crystal, symmetry, functional, calculated band gap Eg [eV], expt.
rhombohedral lutetium indium oxide LuInO3, "R-3, rhombohedral", HSE, 4.45, -
orthorhombic PbHfO3 (lead hafnate), "Pnma, orthorhombic", HSE, 3.13, "PbHfO3 (perovskite, Pbam): band gap = 3.4 eV (optical measurement)"
tetragonal cesium copper gold bromide Cs2CuAuBr6, "P4/mmm, tetragonal", HSE, 0.00, -
hexagonal potassium sodium phosphide K2NaP, "P6_3/mmc, hexagonal", DD-RSH-CAM, 1.42, -
tetragonal tantalum niobium iodide Ta2NbI7, "I4/mmm, tetragonal", HSE, 0.55, -
tetragonal potassium beryllium carbide K2BeC4, "I-42d, tetragonal", DD-r2SCANH, 6.26, -
orthorhombic rubidium copper tantalum sulfide Rb2CuTaS4, "Fddd, orthorhombic", an optimally tuned hybrid with spin-orbit coupling, 4.23, -
rhombohedral Mg2TiGeO6, "R3, rhombohedral", r2SCANh, 4.74, -
orthorhombic SrP2O6 (strontium metaphosphate), "Fdd2, orthorhombic", HSE, 7.37, SrP2O6 (amorphous): optical gap = 6.8 eV (VUV transmission edge)
tetragonal RbFeO2 (rubidium ferrite), "I-42d, tetragonal", HSE, 4.68, -
monoclinic MgAlB5C3, "Pm, monoclinic", HSE, 0.28, -
AgBi2O2Br3, I4/mmm, r2SCANh, 0.47, -
hexagonal lithium strontium chloride LiSrCl3, "P6_3/m, hexagonal", HSE, 6.99, -
orthorhombic ordered FeSe0.5S1.5, "Pmn2_1, orthorhombic", HSE, 2.00, -
monoclinic ordered Cs0.75Rb0.25O, "C2, monoclinic", HSE, 3.33, -
rhombohedral lithium bismuth sulfide Li5BiS4, "R-3m, rhombohedral", HSE, 2.11, -